* Mg<sub>2</sub>CdZn<sub>2</sub>S<sub>5</sub> (#119), (001) plane strained biaxially by +1.5%: PBEsol wavenumber of the lowest-lying optical phonon at the Brillouin zone centre (negative if imaginary) 47.67 cm⁻¹, average high-frequency dielectric constant 5.268, n<sub>avg</sub> (long-wavelength limit, mean over directions) 2.295, signed birefringence (n<sub>ε</sub> − n<sub>ω</sub>) -0.043
* SrBi<sub>2</sub>O<sub>4</sub> (#166): rVV10 wavenumber of the lowest-lying optical phonon at the Brillouin zone centre (negative if imaginary) 40.56 cm⁻¹
* Sr<sub>3</sub>PbSe<sub>4</sub> (#47): QSGW calculated bandgap energy 3.26 eV
* TaW<sub>3</sub> (#71), +2% (001) biaxial strain, out-of-plane dimension fixed: PBEsol calculated bandgap energy 0.00 eV
* L21 ZrPd<sub>2</sub>In: r2SCAN+D3(BJ)-ATM volume per atom 17.7 Å³/atom
* InCuS2 (P3m1): PBEsol volume per atom 18.9 Å³/atom; vs observed: InCuS2 (I-42d): volume 21.20 Å³/atom (diffraction)
* Li<sub>3</sub>Nb<sub>2</sub>BiO<sub>9</sub> (#164): MACE-MPA-0 (machine-learned potential) ΔH<sub>f</sub> -2.04 eV per atom
* Ca<sub>2</sub>Pd<sub>3</sub>Ga (#166): AM05 electronic density of states near the Fermi level (within about 0.2 eV) 0.402 states/eV per atom
* TiCuAl (#74): HSE06 wavenumber of the lowest-lying optical phonon at the Brillouin zone centre (negative if imaginary) 118.7 cm⁻¹
* AuAl2S3I (Cm): r2SCAN calculated bandgap energy 1.75 eV
* Mo<sub>3</sub>SnS<sub>7</sub>Te (#156), uniaxial [1-100] strain of +1%, laterally clamped: r2SCAN+D3(BJ) electronic density of states near the Fermi level (within about 0.4 eV) 0.087 states/eV per atom, elastic strain energy 1.187 meV/atom, applied uniaxial stress (σ > 0 for tension) 1.905 GPa
* In<sub>4</sub>SiGe<sub>3</sub>P<sub>4</sub> (#8): PET-MAD-S 1.6 (machine-learned potential) G<sub>Hill</sub> 33.93 GPa, Young's modulus E in the Hill approximation 86.55 GPa, Voigt-Reuss-Hill Poisson ratio ν<sub>VRH</sub> 0.276, Vickers hardness (empirical model) 5.123 GPa, polycrystalline longitudinal sound velocity 4.847 km/s, transverse sound velocity v<sub>t</sub> of the polycrystalline aggregate 2.698 km/s
* LuNi (#221): r2SCAN electron-phonon mass enhancement parameter λ 0.253, electron mean free path λ (300 K) 10.55 nm
* Li<sub>2</sub>Ba<sub>2</sub>ZrSe<sub>4</sub>S (#8): PBEsol m<sub>h</sub>* (harmonic average over directions) 0.510 m0, G<sub>Hill</sub> 21.92 GPa, Young's modulus E in the Hill approximation 55.56 GPa, Γ-point frequency of the computational cell's topmost phonon branch 413.8 cm⁻¹, excess enthalpy over a mechanical mixture of C2/m Li<sub>2</sub>Ba<sub>2</sub>ZrS<sub>5</sub> and C2/m Li<sub>2</sub>Ba<sub>2</sub>ZrSe<sub>5</sub> 7.914 meV/atom, Voigt-Reuss-Hill Poisson ratio ν<sub>VRH</sub> 0.268
* Cd<sub>3</sub>Zn<sub>5</sub>O<sub>8</sub> (#156), with the lattice vectors of Mg<sub>3</sub>Zn<sub>5</sub>O<sub>8</sub>: HSE03 calculated min. direct gap 0.886 eV
* AlB2-type MnB<sub>2</sub> (#191): r2SCAN electronic density of states near the Fermi level (within about 0.4 eV) 0.144 states/eV per atom, highest spin magnetic moment among all atomic sites 2.993 μ_B; vs observed: ordered moment 2.6 μB (for Mn, 77 K)